DFT results

At the PBEsol level, PbSnSi2O8 in Cmmm, No. 65 shows a CBM effective mass of 0.21 m0.
At the LDA level, LiRu2W in Fm-3m, No. 225 shows a cell volume per atom of 13.0 A^3/atom.
According to r2SCAN, Au (gold) has an EPC constant λ of 0.211 and an electronic MFP λe (T = 300 K) of 30.66 nm. As measured, it has an electron–phonon coupling constant of 0.13 (femtosecond pump-probe reflectivity).
According to SevenNet-0 (machine-learned potential), BiHgNa2 in Cmcm, No. 63 (remark: doubtful: it relaxed to a cell whose proportions differ from the given one's by over 8%; without LO-TO splitting) has a highest Γ-point phonon frequency of 130 cm-1.
At the HISS level, In2RhSc3 in P4/mmm, No. 123 (remark: without LO-TO splitting) shows a highest Γ-point phonon frequency of 278 cm-1.
According to HSE06, InCd2KSe4 in I-42m, No. 121 (remark: doubtful: it relaxed to a cell whose proportions differ from the given one's by over 8%) has a calculated E_gap of 1.66 eV.
At the HSE06 level, InCuCdMgSe4 in Cm, No. 8 shows a ΔHf of -0.82 eV atom⁻¹.
According to PBEsol, Sc2PN in R-3m has a cell volume per atom of 14.3 A^3/atom.
At the SOGGA level, SnGe2S5Te in P1, No. 1 (remark: doubtful: it includes the strain energy of another functional's geometry) shows a ΔHf of -0.25 eV atom⁻¹.
According to rVV10, HfZrTiS6 in P3m1 (+1.5% uniaxial strain along [11-20]) (remark: doubtful: the cells may differ in a second way, such as a distortion that only some of them made, so their differences needn't come from the stated change) has an average nearest-neighbor distance of 2.514 angstrom, a shortest bond length from Ti to its first coordination sphere of 2.405 angstrom and a distance from titanium to the furthest atom in its first coordination sphere of 2.565 angstrom.
According to r2SCAN, SnHgSr in P6_3mc, No. 186 (-1% uniaxial strain along [0001]) has a cell volume per atom of 29.1 A^3/atom.
According to RPA@r2SCAN, Sb3S2 in I4/mmm, No. 139 has a ΔHf of 0.13 eV atom⁻¹.
At the GAM level, Sn2ZnHgSb4 in I-4, No. 82 shows a cell volume per atom of 36.6 A^3/atom.
According to WC, RuTi2 in P-3m1, No. 164 has a net magnetic moment μ of 0.24 μB/atom.
At the PBEsol level, SnPd2Cu in Fm-3m, No. 225 (on the lattice of HfPd2Sn) shows a DOS within ~0.2 eV of EF of 0.450 states/eV per atom and a mean magnitude of the group velocity on the Fermi surface of 8.041 10⁵ m/s.
At the r2SCAN level, BiMoN3 in Cmcm (-1% biaxial strain in the (001) plane) shows a frequency of the lowest Γ-point optical mode (negative values denote imaginary frequencies) of 19.17 cm-1.
At the PBEsol level, Cd2MgTe3 in Cmc2_1, No. 36 (-0.75% uniaxial strain along [001]) shows a frequency of the lowest Γ-point optical mode (negative values denote imaginary frequencies) of 28.38 cm-1.
At the DSH level, IrCdKH6 in F-43m, No. 216 shows a calculated lowest direct band-gap energy E_dir of 5.366 eV.
According to LDA, CaO (quicklime) (+1.6% biaxial strain in the (111) plane) has a strain energy per atom of 5.209 meV/atom and an avg. in-plane stress (+ = tension) of 3.987 GPa.
At the PBEsol level, BeMgO2 in Cm, No. 8 shows a ΔHf of -2.63 eV atom⁻¹.
At the HSE06 level, SiC (silicon carbide) in Imm2, No. 44 shows a calculated E_gap of 1.10 eV. When SiC (phase not stated) is measured, the band gap is 3.26 eV.
According to PBEsol, Zn2Mg2CdSe5 in R3m, No. 160 (remark: without LO-TO splitting) has a highest Γ-point phonon frequency of 324 cm-1.
At the rVV10 level, TiNbS3Se in Cm shows a cell volume per atom of 20.5 A^3/atom.
At the HSE06 level, VIrCo in P63/mmc (-0.75% biaxial strain in the (0001) plane) shows a frequency of the lowest Γ-point optical mode (negative values denote imaginary frequencies) of 136.1 cm-1.
According to r2SCAN, NbO2 in R3m has a DOS within ~0.4 eV of EF of 0.597 states/eV per atom.
According to r2SCAN, W2Zr2C3 in Imm2, No. 44 (on the lattice of Ti2W2C3) has an average nearest-neighbor distance of 2.098 angstrom and a mean distance between the Zr site and its first-shell neighbors of 2.162 angstrom.
At the PBEsol level, TaScMg2O6 in R3, No. 146 (+1.5% biaxial strain in the (0001) plane, other dimensions held) (remark: without LO-TO splitting) shows a highest Γ-point phonon frequency of 757 cm-1.
At the r2SCAN level, W3V2Ta in Amm2, No. 38 (on the lattice of TaNb2W3) shows an average nearest-neighbor distance of 2.764 angstrom and an avg. NN distance at the V site (14 neighbors) of 2.983 angstrom.
According to PBEsol, CaF2 (calcium fluoride) in Fm-3m, No. 225 (-2% uniaxial strain along [110]) has a strain energy per atom of 1.655 meV/atom and a uniaxial stress σ (positive in tension) of -2.002 GPa.
At the SevenNet-l3i5 (machine-learned potential) level, Mg4Sc4ZnAg in Cmmm (remark: doubtful: it relaxed to a cell whose proportions differ from the given one's by over 8%) shows a ΔHf of -0.15 eV atom⁻¹.
According to r2SCAN, InVO4 in Cmcm (+0.75% biaxial strain in the (100) plane) has a cell volume per atom of 13.7 A^3/atom. Experiment gives unstrained InVO4 (Cmcm) a volume of 13.53 Å³/atom (diffraction).
According to LDA, BaPtZn2Si in I4mm (remark: without LO-TO splitting) has a highest Γ-point phonon frequency of 320 cm-1.